Calculations on GaAl3As3Sb (R3m, No. 160) with r2SCAN+SOC yield a theoretical lowest direct bandgap of 0.842 eV.
Calculations on Ga2BAs3 (I-4m2, No. 119) with HSE yield a theoretical lowest direct bandgap of 1.373 eV.
Calculations on Pb2SeTe (R-3m, No. 166) with HSE yield a theoretical lowest direct bandgap of 0.891 eV. In the lab, PbSe0.5Te0.5 (alloy, Fm-3m) shows a band gap of 0.3 eV (300 K, optical gap).
Calculations on Pb4MgS5 (R-3m, No. 166) with r²SCAN yield a theoretical lowest direct bandgap of 0.927 eV.
Calculations on Mg3HgS4 (P-43m, No. 215) (uniaxial strain ∥ [001]: -1.5%) with HSE yield a theoretical lowest direct bandgap of 2.848 eV.
With HSE12s, we obtain for Ag2HgSiS2Se2 (Fmm2, No. 42) a theoretical lowest direct bandgap of 1.431 eV.
With HSE, we obtain for SiGe (P21) (-3% uniaxial strain along [100]) a theoretical lowest direct bandgap of 1.384 eV.
With HSE, we obtain for Sr3VPO8 (R3m, No. 160) (at 10 GPa) a theoretical lowest direct bandgap of 5.896 eV.
Calculations on Pb4HgSTe4 (R3m, No. 160) with HSE yield a theoretical lowest direct bandgap of 0.949 eV and a reciprocal of the direction-averaged inverse hole effective mass of 0.344 m_e.
Calculations on BaMgTe2 (R3m) with rev-vdW-DF2 yield a theoretical lowest direct bandgap of 1.554 eV.
Calculations on RaSrSe2 (R-3m) with DD-r2SCANH yield a theoretical lowest direct bandgap of 4.050 eV.
With rev-vdW-DF2, we obtain for gallium(II) sulfide (R-3m, No. 166) (uniaxial strain ∥ [0001]: -1.5%) a theoretical lowest direct bandgap of 1.268 eV. Experiment gives GaS (3-layer polytype, R-3m) a band gap of 2.55 eV (film, room-temperature photoluminescence).
With HSEsol, we obtain for AlP (P42/mnm) a theoretical lowest direct bandgap of 2.502 eV. In experiments on AlP (cubic, F-43m), the smallest direct gap is 3.6 eV (4.2 K, at Γ point).
With GW (G0W0@r2SCAN), we obtain for InAl4PAs4 (R3m) (+2% biaxial strain in the (0001) plane) a theoretical lowest direct bandgap of 1.803 eV.
Calculations on Fr2CdTe2 (Ibam, No. 72) with r2SCAN+D3(BJ)-ATM yield a theoretical lowest direct bandgap of 2.151 eV.
Calculations on ScGeIO6 (P312) with GGA-PBEsol yield a theoretical lowest direct bandgap of 1.097 eV.